DFT results

Formula, Space group, Theory, Result, experiment
InSCl, "Pmmn, no. 59", r²SCAN, theoretical minimum direct energy gap 2.14 eV, -
NiAs-type MgTe, P63/mmc, HSE, theoretical minimum direct energy gap 2.80 eV, MgTe (F-43m): band gap 3.5 eV (quoted in the Experimental column of Table 1)
BaAg₂Se₂, "P-3m1, no. 164", HSE, theoretical minimum direct energy gap 1.61 eV, -
ordered Li₂Hf₀.₅Ti₀.₅N₂, "P2/m, no. 10", HSE, theoretical minimum direct energy gap 2.28 eV, -
ReAlSi, I4mm, r2SCAN+rVV10, theoretical minimum direct energy gap 1.04 eV, -
PdBr₂, "C2/c, no. 15", r2SCAN+rVV10, theoretical minimum direct energy gap 1.24 eV, -
Zr2SnO5, P21/c, r²SCAN, theoretical minimum direct energy gap 3.14 eV, -
CdBi₂S₄, "C2/m, no. 12", HSE, theoretical minimum direct energy gap 2.23 eV, -
YCs₂F₅, "P4/mmm, no. 123", HSE, theoretical minimum direct energy gap 8.21 eV, -
BiYTe₃, "R3m, no. 160", optB86b-vdW, theoretical minimum direct energy gap 0.96 eV, -
TaMg₂N₃, "Imm2, no. 44", HSE, theoretical minimum direct energy gap 2.64 eV, -
InSbO₄, "P2/c, no. 13", HSE, theoretical minimum direct energy gap 3.12 eV; calculated density 6.92 g/cm^3; energy above the convex hull of competing phases 11 meV/atom, InSbO4 (monoclinic): density 6.89 g/cm³